Calculated properties

Q: What does PET-OMat-S (machine-learned potential) give for Pt3Ta (space group Pmmn) ((001) plane strained biaxially by -2%)?
A: The volume is 15.5 Å³/atom.
In the lab, unstrained Pt3Ta (Pmmn) shows a volume of 15.39 Å³/atom (diffraction).

Q: What does DFT-PBE give for BiGaO3 (space group C2/m)?
A: The volume is 13.8 Å³/atom.

Task: estimate the rigid-ion Morse (force field) result for ZrTi2GeO8 (space group P2) (-1.5% uniaxial strain along [010]).
Answer: volume 11.8 Å³/atom

Q: What does DFT-PBE give for WFe2B3 (space group Amm2)?
A: The volume is 9.0 Å³/atom.